Computed values

[DFT (r2SCAN)] SmN in #225: atomic volume = 16.2 Å³ per atom [lab value: volume 16.08 Å³/atom (diffraction)]
[DFT (r2SCAN)] TbAu2Pb5 in #123: atomic volume = 27.3 Å³ per atom
[DFT (PBE)] Ta4Re3Pt in #229: atomic volume = 16.6 Å³ per atom
[DFT (r2SCAN)] GdO(OH) in #29: atomic volume = 11.3 Å³ per atom
[r2SCAN+U] Li3CoNbO5 in #1: atomic volume = 9.3 Å³ per atom
[DFT (PBE)] Y2WO6 in P21: atomic volume = 13.6 Å³ per atom [lab value: Y2WO6 (P212121): volume 13.01 Å³/atom (diffraction)]
[DFT (r2SCAN)] LaIr2Ge2 in I4/mmm: atomic volume = 18.7 Å³ per atom
[r2SCAN+U] Mo2O5 in #15: atomic volume = 15.1 Å³ per atom